Simulation summary

At the r2SCAN level, a 2D sheet of HfS<sub>2</sub>TaTe<sub>2</sub> (+1% biaxial strain in its plane) shows a computed band gap of 0.00 eV.
At the PET-OMAD-S (machine-learned potential) level, 2H-gold shows a shear modulus (Hill average) of 26.12 GPa, a Young's modulus (Hill average) of 74.34 GPa, an energy relative to the fcc structure of 5.08 meV/atom, a Poisson's ratio (Hill average) of 0.423, a longitudinal speed of sound in a polycrystal of 3.189 km/s and a transverse speed of sound in a polycrystal of 1.164 km/s. Measurements on Au (Fm-3m) find a shear modulus of 27 GPa, a Young's modulus of 78 GPa (isotropic), a Poisson's ratio of 0.44 (polycrystal, 295 K), a longitudinal speed of sound of 3240 m/s, or 3.24 km/s (293 K, hard-drawn) and a transverse speed of sound of 1200 m/s (293 K, hard drawn).
According to PBEsol, HfZr2TiO8 (Pm) (+3% biaxial strain in the (001) plane, other dimensions held) has a mean distance to the nearest neighbour of 1.969 Å, a shortest distance from Ti to its first shell of neighbours of 1.836 Å and a longest distance from Ti to its first shell of neighbours of 2.076 Å.
According to r2SCAN, Ti2CN (Pmmn) (+1.6% uniaxial strain along [010], other dimensions held) has a mean distance to the nearest neighbour of 2.133 Å, a shortest distance from N to its first shell of neighbours of 2.151 Å and a longest distance from N to its first shell of neighbours of 2.173 Å.
According to PET-OMAD-S+D3(BJ) (machine-learned potential), yttrium scandium indium nitride (YSc<sub>4</sub>InN<sub>6</sub>) (Cm) (-1.5% uniaxial strain along [010]) has an energy relative to the unstrained cell of 2.888 meV/atom and a uniaxial stress, positive in tension of -5.455 GPa.
At the PW91 level, the Ru-Pt-Pd-Ni compound RuPtPdNi (Pmmm) shows a density of states within about 0.2 eV of the Fermi level of 1.635 states/eV per atom and a mean Fermi velocity of 2.857 10⁵ m/s.
According to PET-MAD-S 1.6 (machine-learned potential), In2Ga2P3F3 (R3) (remark: without LO-TO splitting) has a highest zone-center phonon frequency of 419 cm-1.
At the MACE-MPA-0 (machine-learned potential) level, As<sub>2</sub>CoSi<sub>2</sub>Zn (R3m) (remark: doubtful: it relaxed to a cell whose proportions differ from the given one's by over 8%) shows a formation energy of 0.05 eV/atom.